Calculated properties

When Nb₂Ta₂C₃ (I4/mmm) is calculated with DFT-LDA (remark: doubtful: it includes the strain energy of another functional's geometry), the formation energy is -0.65 eV/atom.

When ordered GaSe₀.₂₅S₀.₇₅ (P3m1) is calculated with revPBE+D3(BJ), the formation energy is -0.70 eV/atom.

We ran r2SCAN+rVV10 on Sn₂Os₃La (P6/mmm) (remark: doubtful: it includes the strain energy of another functional's geometry) and found that its formation energy is 0.11 eV/atom.

When AlGa₃In₂P₆ (Cm) is calculated with PET-OMat-S (machine-learned potential), the formation energy is -0.37 eV/atom.

When Cr₂Br₅ (C2/c) is calculated with WC (remark: doubtful: it includes the strain energy of another functional's geometry), the formation energy is -0.68 eV/atom.

When Pb₃STe₂ (Cmcm) is calculated with r2SCAN+rVV10 (remark: doubtful: it includes the strain energy of another functional's geometry), the formation energy is -0.52 eV/atom.

When FeAuSe₂ (Amm2) is calculated with SevenNet-0 (machine-learned potential), the formation energy is 0.09 eV/atom.

When TiTaAl2 (Amm2) is calculated with optB88-vdW (remark: doubtful: it includes the strain energy of another functional's geometry), the formation energy is -0.32 eV/atom.

We ran DFT (PBE) on In₉Ni₄Y₁₁ (Cmmm) and found that its formation energy is -0.55 eV/atom.

When YLuAl2O6 (I-42m) is calculated with MACE-MPA-0+D3(BJ) (machine-learned potential), the formation energy is -3.53 eV/atom.

When TaS2 (P63/mmc) is measured, the formation enthalpy is -354 kJ/mol (powder, Kubaschewski's thermochemical tables). We ran PET-OMAD-S (machine-learned potential) on 2H-tantalum disulfide (remark: doubtful: it includes the strain energy of another functional's geometry) and found that its formation energy is -1.13 eV/atom.

When PdCo₃Fe₄ (Cmmm) is calculated with DFT-LDA (remark: doubtful: it includes the strain energy of another functional's geometry), the formation energy is 0.12 eV/atom.

When SnSi₂S₆ (C2) is calculated with PW91 (remark: doubtful: it includes the strain energy of another functional's geometry), the formation energy is -0.46 eV/atom.

We ran DFT (r2SCAN) on Li2BiSbS4 (Pmma) and found that its formation energy is -0.76 eV/atom.

We ran SevenNet-l3i5 (machine-learned potential) on Ga₂InAs₃ (Cmc2₁) and found that its formation energy is -0.30 eV/atom.

When NbMo2ReS8 (P-6m2) is calculated with DFT-LDA (remark: doubtful: it includes the strain energy of another functional's geometry), the formation energy is -0.94 eV/atom.

When PtCo3SnS2 (R-3m) is calculated with RPBE (remark: doubtful: it includes the strain energy of another functional's geometry), the formation energy is 0.05 eV/atom.

When ordered Co₂Ge₀.₅Si₀.₅ (P6̄m2) is calculated with MACE-MPA-0 (machine-learned potential), the formation energy is -0.24 eV/atom.

When SnTiBa₂O₆ (Fm3̄m) is calculated with DFT (PBE), the formation energy is -2.64 eV/atom.

When vacancy-ordered double perovskite Cs2SnBr6 (Fm-3m) is calculated with DFT (PBEsol), the formation energy is -1.41 eV/atom.

When ordered Si₀.₅Ge₂.₅N₄ (Cc) is calculated with DFT (PBE) (remark: doubtful: it includes the strain energy of another functional's geometry), the formation energy is -0.16 eV/atom.

We ran MACE-MPA-0+D3(BJ) (machine-learned potential) on AlBi₂ScO₆ (P6̄m2) and found that its formation energy is -2.35 eV/atom.

When Cu₅Cd₃O₈ (Imm2) is calculated with PBE+D3(BJ), the formation energy is -0.55 eV/atom.

We ran DFT (PBE) on ordered Al₀.₂₅Ga₀.₇₅As (Cm) (remark: doubtful: it includes the strain energy of another functional's geometry) and found that its formation energy is -0.34 eV/atom.

When GaCd₄Ni₅ (P4/m) is calculated with DFT-LDA (remark: doubtful: it includes the strain energy of another functional's geometry), the formation energy is -0.04 eV/atom.

When ordered In₀.₇₅Ga₀.₂₅Te (I422) is calculated with MS2 (remark: doubtful: it includes the strain energy of another functional's geometry), the formation energy is -0.22 eV/atom.

We ran PET-OMAD-S (machine-learned potential) on ordered Hf₀.₂₅Zr₀.₅Ti₀.₂₅N (P2/m) and found that its formation energy is -1.94 eV/atom.

We ran DFT (PBEsol) on Sn₃P₄ (P6₃/m) and found that its formation energy is 0.29 eV/atom.

We ran DFT-LDA on InB₅N₆ (Cm) (remark: doubtful: it includes the strain energy of another functional's geometry) and found that its formation energy is -1.26 eV/atom.

When NiCo₂Mn₃ (Cmmm) is calculated with DFT (PBEsol), the formation energy is 0.03 eV/atom.

We ran MACE-MPA-0+D3(BJ) (machine-learned potential) on PbBaCs₂Cl₆ (P4/mmm) and found that its formation energy is -2.09 eV/atom.

When Na4Au3 (Cmmm) is calculated with DFT (PBEsol), the formation energy is -0.17 eV/atom.